Crystal; Space group; Case; Method; Remark; Net moment [μB per atom]; lab value
FeNi2Ge; No. 225; -; WC; -; 0.79; -
LiFeSn2O6; No. 146; -; DFT (PBEsol); not the ground state; 0.50; -
L10 CoPt; P4/mmm; -1% uniaxial strain along [001]; HSE06 hybrid DFT; -; 1.27; unstrained CoPt (P4/mmm): net moment = 1.2 μB/atom
Y3Co2Ga; No. 123; -0.75% biaxial strain in the (001) plane; r²SCAN+rVV10; doubtful; 0.24; -
CuGeF6; No. 2; -1.5% biaxial strain in the (001) plane; sX-LDA; -; 0.12; -
Fe2Ta2TeSe5; No. 6; -; r2SCAN meta-GGA; not the ground state; 0.59; -
Sr2Fe2OSe2F2; No. 139; at 12 GPa; PBEsol+SOC; -; 0.75; -
PbVO2H; P4/mmm; -; BLYP; not the ground state; 0.38; -
manganese aluminium boride MAB phase; -; -; HSEsol; doubtful: the run may have ended in a false, metastable or unconverged electronic or spin state; 0.20; -
ScMnFe4; No. 216; -; HSE06 hybrid DFT; -; 2.39; -
Ni3In; No. 221; -1.2% uniaxial strain along [001]; r²SCAN+rVV10; -; 0.23; -
CoAl2Cu; P4/mmm; -; DFT-LDA; -; 0.06; -
RhAg2; I4/mmm; -; r2SCAN meta-GGA; -; 0.26; -
Gd3NiAg2; No. 123; -; r2SCAN meta-GGA; -; 3.74; -
VMoO5 (vanadyl molybdate); No. 85; -; LDA+SOC; -; 0.10; -
CoCu2In2; No. 156; on the lattice of CoAu2In2; optPBE-vdW; -; 0.20; -
Ag2FeVS4; No. 38; -; HSE06 hybrid DFT; not the ground state; 0.12; -
Hg2Mn2S3Te; No. 6; -; HSE06 hybrid DFT; -; 0.00; -
V3Mn6Zn2Cd; No. 65; -; r2SCAN meta-GGA; doubtful; 1.14; -
SrPbFeBiO6; No. 216; on the lattice of SrPbFeNbO6; HSE06 hybrid DFT; -; 0.50; -
Co7Al2; No. 164; -; DFT (PBEsol); -; 1.07; -
Hf4VS6Se4; No. 156; on the lattice of Hf4ZrS6Se4; rVV10; -; 0.07; -
MgMnO2; No. 123; -; r2SCAN meta-GGA; not the ground state; 1.25; -
La2FeAlO6; No. 87; +3% biaxial strain in the (001) plane; HISS; not the ground state; 0.50; -
Mn2InSn; No. 123; -; HSE06 hybrid DFT; not the ground state; 2.21; -
Fe5Sn; Cmmm; -; DFT-LDA; -; 1.86; -
2H-VTe2; P63/mmc; -; BEEF-vdW; -; 0.33; -
Cu2RuBr6; R-3; -; optB88-vdW; -; 0.23; -
FeC2N2S2; No. 12; +1.5% uniaxial strain along [100], other dimensions held; HISS; not the ground state; 0.57; -
MnGa4; No. 229; at 4 GPa; r2SCAN meta-GGA; -; 0.00; -
AgMnO2; No. 12; -1% biaxial strain in the (100) plane; HSE06 hybrid DFT; not the ground state; 1.00; -
Co2NiZnN; No. 123; -; HSE06 hybrid DFT; -; 0.63; -